Computed values

Task: estimate the DFT (r2SCAN) result for an In substitutional on Mg (In_Mg) (site 1 of 3) in trigonal CaMg₅As₄ (P-3m1, trigonal) (1 in 35).
Answer: total spin moment per cell 0.995 μB and largest local spin magnetic moment μ_spin 0.260 μB

Q: What does hybrid DFT (HSE06) give for a neutral Ge vacancy (V_Ge) in hexagonal GeSi₅ (P6₃mc, hexagonal) (48-atom cell)?
A: The theoretical maximum gap around the Fermi energy is 0.204 eV.

Q: What does r2SCAN+D3(BJ)-ATM give for the tetragonal AgCd₂AlSe₄ (100) surface (I-42m, tetragonal) (9.0 Å film)?
A: The VBM depth below vacuum is 6.06 eV.

Task: estimate the DFT-PBEsol result for the monoclinic Ag₄Zn (110) surface (C2/m, monoclinic) (10.2 Å film).
Answer: E_vac − E_F 4.22 eV

Q: What does HSE06+D3 give for an ultrathin sheet of orthorhombic ZrSSe (Pmn2₁, orthorhombic) (3 layers)?
A: The theoretical E_g is 1.42 eV.
Experiment gives bulk ZrSSe (alloy, P-3m1) a band gap of 1.32 eV (optical absorption).

Q: What does hybrid DFT (HSE06) give for a neutral vanadium-on-Mo antisite defect (next to 4 Ge, 8 Mo and 2 V) in tetragonal VMo₅Ge₂ (P-4m2, tetragonal) (32-atom cell)?
A: The electronic density of states near the Fermi level (within about 0.4 eV) is 0.427 states/eV per atom.

Task: estimate the r2SCAN+rVV10 result for the cubic Ti₆In₂O (111) surface (Fm-3m, cubic) (4.8 Å film).
Answer: E_vac − E_F 4.65 eV

Task: estimate the DFT-PBEsol result for a Ge substitutional on Al (Ge_Al) in rhombohedral BiRu₂AlO₆ (R3, rhombohedral) (1 in 4).
Answer: electronic density of states near the Fermi level (within about 0.4 eV) 0.545 states/eV per atom, electron spin polarization in an energy window around E_F -39.50 %, total spin moment per cell 6.954 μB and largest local spin magnetic moment μ_spin 0.698 μB

Task: estimate the DFT (r2SCAN) result for the (110) surface of MgHfIr2 (P4/mmm) (6.8 Å film).
Answer: surface energy σ 2.16 J m-2

Task: estimate the DFT-PBEsol result for orthorhombic InAl₂N₃ (Imm2, orthorhombic).
Answer: volume per atom 11.9 A^3/atom

Q: What does BEEF-vdW give for the (0001) surface of Ti4Ir2Co (R-3m) (13.8 Å film)?
A: The electronic density of states near the Fermi level (within about 0.2 eV) is 0.813 states/eV per atom, the electron spin polarization in an energy window around E_F is 34.88 % and the largest local spin magnetic moment μ_spin is 0.985 μB.

Task: estimate the DFT-PBEsol result for the (110) surface of Rh2ZnGe (Fm-3m) (10.6 Å film).
Answer: electronic density of states near the Fermi level (within about 0.2 eV) 0.381 states/eV per atom

Q: What does MACE-MPA-0 (machine-learned potential) give for a neutral Co vacancy (V_Co) in hexagonal Ti₅Co (P6₃/mmc, hexagonal) (36-atom cell, Ti-rich) (remark: doubtful)?
A: The defect formation enthalpy ΔH_f is 0.87 eV.

Q: What does DFT-PBEsol give for the (010) surface of Ta4W3 (Cm) (8.0 Å film)?
A: The electronic density of states near the Fermi level (within about 0.2 eV) is 0.899 states/eV per atom.

Q: What does TM give for LaGa2Al4 (Cmmm) (remark: doubtful: it includes the strain energy of another functional's geometry)?
A: The ΔH_f is -0.31 eV/atom.

Q: What does PET-OMAD-S (machine-learned potential) give for tetragonal Nb₄GaGe (P4/mcc, tetragonal)?
A: The isotropic shear modulus μ (Hill approximation) is 83.23 GPa, the polycrystalline Young's modulus (Hill) is 213.2 GPa, the elastic stiffness constant C11 is 249.6 GPa, the elastic stiffness constant C12 is 123.7 GPa, the elastic stiffness constant C13 is 119.0 GPa and the elastic stiffness constant C33 is 238.9 GPa.